Simulation summary

r²SCAN gives AgYSrSe3 (Cmcm) (remark: without LO-TO splitting) an ω_max(Γ) of 191 cm-1.
GGA-PBEsol predicts that chalcopyrite CdGeAs2 (I-42d) (+3% uniaxial strain along [110]) (remark: without LO-TO splitting) has an ω_max(Γ) of 258 cm-1. In experiments on unstrained CdGeAs2 (I-42d), the highest zone-centre phonon is 273.7 cm⁻¹ (room-temperature micro-Raman).
GGA-PBEsol gives SnGe5S2Te4 (Cm) a polycrystalline transverse sound velocity of 2.191 km/s and a Debye temperature Θ_D from the average sound velocity of 247.7 K.
optB88-vdW predicts that CuRuHf2 (Fm-3m) (remark: without LO-TO splitting) has an ω_max(Γ) of 147 cm-1.
HSE06 gives Ga5InAs5Sb (P3m1) a calculated lowest direct band-gap energy E_dir of 0.250 eV.
r²SCAN predicts that Au2K3I (P4/mmm) has an electron effective mass of 0.34 m_0.
DD-r2SCANH gives Al2SiSe (I-42d) a calculated lowest direct band-gap energy E_dir of 2.157 eV.
WC predicts that Sc3GeTe2 (P-3m1) has a heat of formation of -1.14 eV per atom.